Mg3SSe2 (space group Immm) by HSE06+BSE → refractive index at λ = 589 nm from the Bethe–Salpeter equation 2.671
AlO4W (space group Cmmm, orthorhombic), under biaxial strain of +3.6% in the (010) plane by MACE-MPA-0 (machine-learned potential) (remark: doubtful: it relaxed to a cell whose proportions differ from the given one's by over 8%) → strain energy per atom 31.65 meV/atom, ⟨σ_∥⟩ (tension positive) 12.72 GPa
ordered Ga0.5Al1.5NP (space group P3m1, trigonal), +4.5% (0001) biaxial strain, out-of-plane dimension fixed by GGA-PBEsol (remark: without LO-TO splitting) → highest Γ-point phonon frequency 644 1/cm
FeGa12Ru3 (space group Amm2, orthorhombic), under biaxial strain of +2.4% in the (001) plane by HSE → lattice parameter a 6.804 Å, b-axis lattice constant 9.252 Å, unit-cell parameter c 8.946 Å, ρ_calc 7.051 g/cm^3, average nearest-neighbor distance 2.439 Å, smallest first-neighbour distance of ruthenium 2.389 Å
Bi3Br2ISr6 (space group C2/m, monoclinic) by GGA-PBEsol → volume 37.4 Å^3/atom
BeMg3STe3 (space group R3m, rhombohedral) by B3LYP (remark: without LO-TO splitting) → highest Γ-point phonon frequency 391 1/cm
Na2MgSnBr6 (space group R3) by GGA-PBEsol → bulk elastic modulus 25 GPa
delta-AuSn (space group P63/mmc), -0.5% uniaxial strain along [0001] by rev-vdW-DF2 → volume 24.1 Å^3/atom [lab value: unstrained AuSn (P63/mmc): volume = 22.35 Å³/atom (diffraction)]
CaPtSi2 (space group P63/mmc, hexagonal), in the unit cell of CaNiSi2 by HSE → D(E) averaged from about 0.2 eV below to about 0.2 eV above E_F 0.318 states/eV per atom
CaLi2Zn2 (space group I4/mmm, tetragonal), in the unit cell of CaCu2Zn2 by r²SCAN → D(E) averaged from about 0.2 eV below to about 0.2 eV above E_F 0.505 states/eV per atom
AgCdLaSb2 (space group P3m1, trigonal) by LAK (remark: doubtful: it includes the strain energy of another functional's geometry) → formation enthalpy -0.61 eV atom⁻¹
CdMgO6Zn4 (space group Pmm2, orthorhombic) by r²SCAN → ρ_calc 5.492 g/cm^3, average nearest-neighbor distance 1.991 Å, lattice parameter a 3.272 Å, b-axis lattice constant 3.273 Å, unit-cell parameter c 13.96 Å, ⟨d⟩ from the O site to its 4 NNs 2.010 Å
ω-elemental tantalum (space group P6/mmm, hexagonal) by r²SCAN (remark: without LO-TO splitting) → highest Γ-point phonon frequency 154 1/cm
hexagonal trinickel nitride by PBEsol+DMFT → largest long-lived d-shell local moment in the paramagnetic state 0.100 μB, largest instantaneous d-electron local moment 1.073 μB, mass enhancement factor 1.544
Sc4SnTe7 (space group P-3m1, trigonal) by PBE0 → computed minimum direct energy gap 1.993 eV
Ti2W (space group C2/m, monoclinic) by GGA-PBEsol → lattice parameter a 10.05 Å, b-axis lattice constant 3.144 Å, unit-cell parameter c 6.527 Å, ρ_calc 9.588 g/cm^3, average nearest-neighbor distance 2.675 Å, cell angle beta (conventional cell) 110.1 °
AlCa3N (space group Pm-3m, cubic), in the unit cell of Ca3GaN by GGA-PBEsol → D(E) averaged from about 0.2 eV below to about 0.2 eV above E_F 0.733 states/eV per atom, directionally averaged bare plasma frequency 3.506 eV, directionally averaged resistivity–mean free path product 16.21 10⁻¹⁶ Ω m²
ordered Hf0.5Ti2.5MoGa2 (space group C2/m, monoclinic), under biaxial strain of +2.4% in the (001) plane by GGA-PBEsol → volume 16.2 Å^3/atom
strontium trisulfide (SrS3) (space group Pc, monoclinic) by GGA-PBEsol → m_e* 0.60 m_e
Ge2MoRu3 (space group P4/mmm, tetragonal) by HSE → C33 430.4 GPa, C44 70.42 GPa, VRH Poisson's ratio 0.337, aggregate compressional wave velocity V_P 6.135 km s⁻¹, transverse acoustic velocity v_T in polycrystalline form 3.041 km s⁻¹, elastic Debye temperature θ_D 425.1 K
ordered Ta0.5Nb1.5Au (space group Amm2, orthorhombic) by r²SCAN → D(E) averaged from about 0.2 eV below to about 0.2 eV above E_F 0.616 states/eV per atom
VRuIr2O8 (space group Immm) by r²SCAN (remark: doubtful: the cells may be in different spin or electronic states, so their differences needn't come from the stated change) → D(E) averaged from about 0.4 eV below to about 0.4 eV above E_F 0.426 states/eV per atom
ordered Sc0.4In0.2Al0.2Ga0.2N (space group Cm, monoclinic) by HSE (remark: doubtful: it includes the strain energy of another functional's geometry) → energy of mixing ΔE_mix (reference states: Sc2InAl2N5 and Sc2InGa2N5, both in space group C2/m) 1.778 meV/atom
MgZn5S4Se2 (space group P3m1), -2% biaxial strain in the (0001) plane by DD-PBE0 → computed minimum direct energy gap 2.951 eV
AsAuSr2 (space group R-3m, rhombohedral) by r²SCAN → formation enthalpy -1.08 eV atom⁻¹
P2Se (space group P21/m, monoclinic), under biaxial strain of -0.75% in the (001) plane by rVV10 → volume 22.2 Å^3/atom
MoV2TaC4 (space group R3m) by PET-OMat-S (machine-learned potential) → formation enthalpy -0.34 eV atom⁻¹
ClNaO6Ra2 (space group Fm-3m, cubic) by PET-MAD-S 1.6 (machine-learned potential) → volume 13.4 Å^3/atom
RbYSnBr6 (space group P312) by GGA-PBEsol → formation enthalpy -1.65 eV atom⁻¹
CO2V6 (space group P-31m, trigonal), in the unit cell of Ti6CO2 by LAK → D(E) averaged from about 0.2 eV below to about 0.2 eV above E_F 0.849 states/eV per atom
ordered Cd0.25Zn0.75Se (space group P-4m2, tetragonal), under biaxial strain of -0.75% in the (110) plane by HSE → wavenumber of the lowest-lying optical phonon at the Brillouin zone centre (negative if imaginary) 46.84 1/cm
Pb5Se3Te2 (space group R3m) by MACE-MPA-0 (machine-learned potential) → volume 41.8 Å^3/atom